Calculated properties

Calculations on orthorhombic BeWN2 [#58] with r2SCANh yield a volume of 8.8 Å³/atom.
Calculations on rhombohedral NaYSe2 [#166] with DFT-HSE06 yield a volume of 25.6 Å³/atom.
With DFT-PBEsol, we obtain for Heusler Mn2VAl a volume of 11.8 Å³/atom.
Calculations on KBiTi2O6 [Pmma] with DFT-PBEsol yield a volume of 12.7 Å³/atom.
Calculations on tetragonal KFe2OF5 [#123] with r2SCAN+U yield a volume of 13.5 Å³/atom.
Calculations on CeBr3 [P63/m] with DFT-r2SCAN yield a volume of 31.1 Å³/atom.
Calculations on ilmenite-type LiAsO3 with DFT-r2SCAN yield a volume of 9.5 Å³/atom. In the lab, it shows a volume of 9.48 Å³/atom (diffraction).
Calculations on monoclinic MnVO4 [#9] with r2SCAN+U yield a volume of 10.5 Å³/atom.